DFT results

When LaHS₂ (P2₁/m) (-1% strain applied along the [100] axis) is calculated with HISS (remark: without LO-TO splitting), the ω_max(Γ) is 2783 cm-1. We ran PBEsol on Sn₇C (Pmm2) (uniaxially strained by +1.5% along [001], zero transverse strain) (remark: without LO-TO splitting) and found that its ω_max(Γ) is 481 cm-1. We ran PET-MAD-S 1.6 (machine-learned potential) on BaCaCu₂P₂ (P-3m1) (remark: without LO-TO splitting) and found that its ω_max(Γ) is 252 cm-1. Experimentally, CdGeAs2 (I-42d) has a highest zone-centre phonon of 274 cm⁻¹ (at room temperature, by Raman scattering, on a slice of an ingot). We ran r2SCAN on chalcopyrite CdGeAs₂ (remark: without LO-TO splitting) and found that its ω_max(Γ) is 262 cm-1.